crystal  symmetry  system  method  remark  highest optical phonon frequency at Γ [cm^-1]  lab value
WSeTe  -  2D sheet  PBE  without LO-TO splitting  275  -
CoSe  P6₃/mmc  pressure: 3 GPa  PET-OMat-S (machine-learned potential)  without LO-TO splitting  236  -
wurtzite BN  -  -  PBEsol  without LO-TO splitting  1116  BN (hexagonal, AA' stacking, P63/mmc): highest zone-centre phonon 1366 cm⁻¹ (Raman spectroscopy)
NbTiAl₁₀  P312  -  PET-OMat-S (machine-learned potential)  without LO-TO splitting  345  -
CrB-type YGe  Cmcm  -  PET-OMat-S (machine-learned potential)  without LO-TO splitting  203  -
SnSi₅  P3m1  shear strain of +2.4% between the [0001] and [11-20] directions  PET-MAD-S 1.6 (machine-learned potential)  without LO-TO splitting  493  -
Ta3RuC2  P63/mmc  -  MACE-MPA-0 (machine-learned potential)  without LO-TO splitting  548  -
ordered WSe₁.₅S₀.₅  -  2D sheet, in-plane ε_xx = ε_yy = +2%  PBE  without LO-TO splitting  374  -
SnPbGe₂  R3m  -  PET-OMat-S (machine-learned potential)  without LO-TO splitting  205  -
B2 KI  -  -  PBE  without LO-TO splitting  63  KI (Fm-3m): highest zone-centre phonon 101 cm⁻¹ (film, far-infrared transmission)
Os₂FeSn  Fm-3m  -  LDA  without LO-TO splitting  221  -
ordered Sn₀.₂Si₀.₈C  I-4m2  -  PET-MAD-S 1.6 (machine-learned potential)  without LO-TO splitting  874  -
TaCoNiAl  P4mm  -  PET-OMat-S (machine-learned potential)  without LO-TO splitting  327  -
TlBr  -  2D sheet, in-plane ε_xx = ε_yy = +1.6%  PET-OMAD-S (machine-learned potential)  without LO-TO splitting  111  -
α-Pt₂Si  -  +1.6% (110) biaxial strain  PBE  without LO-TO splitting  301  -
ordered HgS₀.₅Te₀.₅  P3m1  -  PBEsol  without LO-TO splitting  237  -
Ta₂NbAl₆  C222  -  PET-OMat-S (machine-learned potential)  without LO-TO splitting  336  -
YInGa₂N₄  P2/m  -  PET-MAD-S 1.6 (machine-learned potential)  without LO-TO splitting  654  -
GaSb  -  +4.5% (001) biaxial strain, out-of-plane dimension fixed  MACE-MPA-0 (machine-learned potential)  without LO-TO splitting  178  GaSb (F-43m): highest zone-centre phonon 226 cm⁻¹ (by Raman scattering, on a bulk sample)
MoSeTe  R3m  -  LDA  without LO-TO splitting  322  -
CdHg₂Zn₂Te₅  Imm2  -  r2SCAN  without LO-TO splitting  177  -
Ga₂S₂Se  Imm2  +1.2% (100) biaxial strain  PET-MAD-S 1.6 (machine-learned potential)  without LO-TO splitting  329  -
RbNiCl₃  P6₃/mmc  -1.5% (0001) biaxial strain  SevenNet-l3i5 (machine-learned potential)  without LO-TO splitting  282  -
InAu₂Sb₃  Imm2  -  PET-MAD-S 1.6 (machine-learned potential)  without LO-TO splitting  172  -
α-LiGaO₂  R-3m  -1.5% uniaxial deformation along [0001]  PBE+D3(BJ)  without LO-TO splitting  569  -
HfTaVN₃  P3m1  -  PET-OMat-S (machine-learned potential)  without LO-TO splitting  529  -
InSbSeTe2  -  sheet, on the lattice of BiSbSeTe2  PBEsol  without LO-TO splitting  178  -
zinc-blende TiC  F-43m  -  PET-OMAD-S (machine-learned potential)  without LO-TO splitting  570  -
ScAlO₃  R32  -  r2SCAN  without LO-TO splitting  695  -
SnCO₄  I-4  +2.4% (001) biaxial strain, out-of-plane dimension fixed  PBE  without LO-TO splitting  926  -
ordered Ge₀.₂₅Si₀.₇₅  R3m  -1% (0001) biaxial strain  PET-OMat-S (machine-learned potential)  without LO-TO splitting  495  Ge0.25Si0.75 (diamond-type random alloy, Fd-3m): highest zone-centre phonon 502 cm⁻¹ (film, 300 K, Raman scattering)
InGa₃Al₂Sb₆  Cm  -  PET-MAD-S 1.6 (machine-learned potential)  without LO-TO splitting  316  -